DFT results

Ag2BrCl3 (space group Pm), freestanding sheet, 1-layer slab; LDA; density of states within about 0.2 eV of the Fermi level: 1.056 states/eV per atom
MoCuAl4 (space group I4/mmm), v_Cu^0, simulation box of 24 atoms; LDA; density of states within about 0.4 eV of the Fermi level: 0.176 states/eV per atom
Ag5Al7 (space group Pm), neutral Ag vacancy (site 2 of 5), 24-atom cell, Al-rich; r2SCAN; formation energy: 0.6 eV
epsilon-InSe; r2SCAN+rVV10; calculated widest gap near the Fermi level: 0.801 eV; calculated gap between filled and empty levels: 0.801 eV; vs observed: band gap = 1.31 eV (4 K, near-band-edge photoluminescence peak)
Cs2ReFBr5 (100) (space group I4mm), 7.5 Å thick film; HSE06 (remark: not the ground state); calculated band gap: 2.9 eV
Zn3HgSe4 (space group Cm); PBEsol; longitudinal speed of sound in a polycrystal: 3.831 km/s; transverse speed of sound in a polycrystal: 1.930 km/s; elastic Debye temperature: 223.8 K
NbTa3C2 (space group C2/m); r2SCAN; mean distance from Nb to its 3 nearest neighbours: 2.195 Å
Mg2Ir5B2Ge (space group P4/mbm), C_B, on 1 of 8 sublattice sites; PBEsol; substitution energy: 2.5 eV
NbWMo4 (space group Cmm2), (100) surface, 9.5 Å film; PBEsol; work function: 4.1 eV
Rh7Co2 (space group P-31m); SevenNet-l3i5 (machine-learned potential) (remark: not the ground state); bulk modulus: 214 GPa
Ti8C5 (space group R-3m), Mn substituting for Ti (3-fold site), 1 in 16; MACE-MPA-0 (machine-learned potential); substitution energy: 1.0 eV
Cd2SnGeP4 (space group I-4), (100) surface, 14.5 Å film; PBEsol; ionization energy: 5.0 eV
Ta3NbV2C6 (space group P4mm), Zr_V (site 1 of 2), on 1 of 8 sublattice sites; r2SCAN+SOC (remark: doubtful: it includes the strain energy of another functional's geometry); substitution energy: -1.0 eV
CoPt2Cu4 (010) (space group Immm), 7.2 Å thick film; EAM (force field); surface energy: 2.2 J/m²
Pb2TeO5 (space group P-1), Te_Pb^0 (site 2 of 2), relative to the pure elements, supercell of 32 atoms; PET-OMAD-S (machine-learned potential); formation energy: 0.0 eV
Pt4PdAu (space group P4/mmm); PET-MAD-S 1.6 (machine-learned potential); volume: 16 Å³ per atom
Rh2AgZn3 (space group P4/mmm), Ag_Zn^0 (next to 4 Ag, 4 Rh and 6 Zn), simulation box of 24 atoms; PBEsol; density of states within about 0.4 eV of the Fermi level: 0.390 states/eV per atom
Sr4P2ClBr (space group P2/m), Li_i^0, simulation box of 32 atoms; HSE06; calculated widest gap near the Fermi level: 2.044 eV; calculated gap between filled and empty levels: 0.000 eV
Pu2Pt2In (100) (space group P4/mbm), 7.6 Å thick film; optB86b-vdW (remark: not the ground state); magnetic moment: 2.2 μB per atom
RbGdTe4 (space group P4/nbm); SevenNet-0 (machine-learned potential); volume: 37 Å³ per atom; vs observed: volume = 35.29 Å³/atom (diffraction)
In4Te3S (space group Fmm2); LDA; formation energy: -0.3 eV per atom
Ruddlesden-Popper Sr3Fe2O6 (101) (space group I4/mmm), 11.2 Å thick film; r2SCAN (remark: not the ground state); magnetic moment: 0.9 μB per atom
Ca2Zn4InGa3 (space group P-4m2), Mg_In, on 1 of 4 sublattice sites; r2SCAN; density of states within about 0.4 eV of the Fermi level: 0.335 states/eV per atom
TaGaOCl4 (space group C2), freestanding sheet, 2-layer; r2SCAN; ionization energy: 7.1 eV
Y8CuAu5Zn2 (space group I4/mmm); MACE-MPA-0 (machine-learned potential); shear modulus (Hill average): 33.25 GPa; Young's modulus (Hill average): 86.72 GPa; highest zone-centre vibration of the computed cell: 144.4 cm⁻¹; energy of mixing from Y4Au3Zn and Y4Cu3Zn in the P4/mmm structure: 0.881 meV/atom; Poisson's ratio (Hill average): 0.304; longitudinal speed of sound in a polycrystal: 3.734 km/s
Mn2PtAl3 (space group P4/mmm); BEEF-vdW; density of states within about 0.4 eV of the Fermi level: 0.666 states/eV per atom; spin polarisation near the Fermi level: -59.26 %; largest spin moment on one atom: 1.532 μB
Sc2SiSe (11-20) (space group R-3m), 3.8 Å thick film; r2SCAN+SOC; calculated band gap: 0.6 eV
Hf3Pt4Si4 (space group C2/m); r2SCAN+D3(BJ)+SOC; density of states within about 0.4 eV of the Fermi level: 0.286 states/eV per atom
ScSb (11-20) (space group P6_3/mmc), 4.1 Å thick film; HSE06; calculated smallest direct gap: 1.402 eV
InVO4 (space group Cmcm), Ir substituting for In, 1 in 6; PBEsol; substitution energy: 2.8 eV
La2O (space group P4/mmm), neutral La vacancy (14-fold site), 24-atom cell, La-rich; MACE-MPA-0 (machine-learned potential); formation energy: 1.6 eV
MgHgZnCdS4 (space group Pm); HSE06; energy of mixing from MgHgZn2S4 and MgHgCd2S4 in the R3m structure: -0.949 meV/atom